Q: What does r²SCAN give for the neutral Ag self-interstitial in BaAg12 [C2/m] (26 atoms per supercell)?
A: The density of states within about 0.4 eV of the Fermi level is 0.273 states/eV per atom.

Task: estimate the HSE result for a neutral Ge vacancy (site 3 of 4) in Ge4Bi3InTe10 [Pm] (36 atoms per supercell) (remark: doubtful: the average over energy may be far from the value at the Fermi level itself, and can even change the other way).
Answer: density of states within about 0.4 eV of the Fermi level 0.208 states/eV per atom

Task: estimate the r2SCAN+D3(BJ)+SOC result for the (110) surface of Y2PtAl [P4/mmm] (5.0 Å film).
Answer: density of states within about 0.2 eV of the Fermi level 1.176 states/eV per atom

Task: estimate the optB88-vdW result for a two-dimensional (2D) nanosheet of Hf2TiSe4Te2 (remark: doubtful).
Answer: density of states within about 0.4 eV of the Fermi level 0.294 states/eV per atom

Q: What does r²SCAN give for a (10-11) thin film of Pd7Ag2 (~11 Å thick ({311} of the parent cubic lattice), outermost Ag replaced by Au)?
A: The calculated band gap is 0.00 eV.

Task: estimate the r²SCAN result for Au4In5Sn3 [I-42m].
Answer: lattice constant a 6.657 Å and lattice constant c 13.14 Å

Task: estimate the HISS+SOC result for a SrPbSe2(110) slab [P4/mmm] (9.2 Å thin film) (remark: doubtful: it includes the strain energy of another functional's geometry).
Answer: surface energy 0.31 J/m²

Task: estimate the SevenNet-0 (machine-learned potential) result for MgHfNi [P-62m].
Answer: bulk modulus 110 GPa

Task: estimate the r²SCAN result for a neutral Ba-on-Cu antisite defect in Ba3Cu3Si2 [R-3m] (32 atoms per supercell).
Answer: density of states within about 0.4 eV of the Fermi level 0.476 states/eV per atom

Q: What does r2SCAN+SOC give for O substituting for N in Sc8ZrN6 [R-3] (16.7% O) (remark: doubtful: the average over energy may be far from the value at the Fermi level itself, and can even change the other way)?
A: The density of states within about 0.4 eV of the Fermi level is 0.431 states/eV per atom.

Q: What does LDA give for a neutral Sn vacancy in Pb3SnS4 [P21/m] (32 atoms per supercell, pure elements as reference) (remark: doubtful: it includes the strain energy of another functional's geometry)?
A: The defect formation energy is 2.30 eV.

Q: What does GGA-PBEsol give for a (001) thin film of Pb3S2Br2 (thickness: approx. 8 Å, indexing: ordered cell, substitution: Cl for outermost Br)?
A: The ionization potential is 5.45 eV.

Task: estimate the r2SCAN+D3(BJ) result for a RuP3(001) slab [P-1] (10.9 Å thin film).
Answer: work function 5.22 eV

Q: What does r²SCAN give for a Cs4CaF5(001) slab [I4/m] (4.5 Å thin film) (remark: doubtful)?
A: The density of states within about 0.2 eV of the Fermi level is 0.308 states/eV per atom.

Task: estimate the r2SCAN+D3(BJ)-ATM result for the (11-20) surface of HfZrNb2N4 [P3m1] (7.6 Å film).
Answer: work function 3.90 eV

Q: What does SevenNet-0 (machine-learned potential) give for a neutral Ni-on-Cu antisite defect in ZrNi4Cu [F-43m] (24 atoms per supercell, pure elements as reference)?
A: The defect formation energy is 0.14 eV.

As measured, undoped AgAlS2 (I-42d) has a band gap of 3.13 eV (single crystal, room-temperature gap).
Q: What does DD-RSH-CAM give for Ta on the Ag site in chalcopyrite silver aluminum disulfide (sublattice concentration 1/10)?
A: The calculated widest gap near the Fermi level is 2.049 eV, the calculated gap between filled and empty levels is 1.006 eV, the net spin moment of the cell is 4 μB and the largest spin moment on one atom is 1.856 μB.

Task: estimate the r2SCAN+SOC result for Hf on the Zr site in Zr2ZnGa3 [R-3m] (sublattice concentration 1/8).
Answer: density of states within about 0.4 eV of the Fermi level 0.430 states/eV per atom

Task: estimate the HSE12s result for the (001) surface of Hf2CrN3 [Immm] (9.2 Å film) (remark: doubtful: it includes the strain energy of another functional's geometry).
Answer: surface energy 3.01 J/m²

Task: estimate the HSE12 result for the (110) surface of Ru2PtNiAl4 [P4/mmm] (6.4 Å film) (remark: doubtful: it includes the strain energy of another functional's geometry).
Answer: surface energy 2.19 J/m²

Q: What does BEEF-vdW give for a Ba2YMoO6(110) slab [Fm-3m] (5.9 Å thin film)?
A: The density of states within about 0.2 eV of the Fermi level is 0.615 states/eV per atom.

Q: What does r²SCAN give for Zn on the In site (site 1 of 2) in Ti12In3Sn [Pmmm] (sublattice concentration 1/6)?
A: The density of states within about 0.4 eV of the Fermi level is 1.318 states/eV per atom.

Q: What does r²SCAN give for neutral interstitial F in Cd6Se5Te [Pmm2] (24 atoms per supercell, pure elements as reference)?
A: The defect formation energy is -2.04 eV.

Task: estimate the PBEsol+DMFT result for Ti2Ag3 [P4/nmm].
Answer: largest lasting moment of a d shell in the paramagnet 0.632 μB, largest instantaneous moment of a d shell 1.785 μB and mass enhancement of the quasiparticles 1.647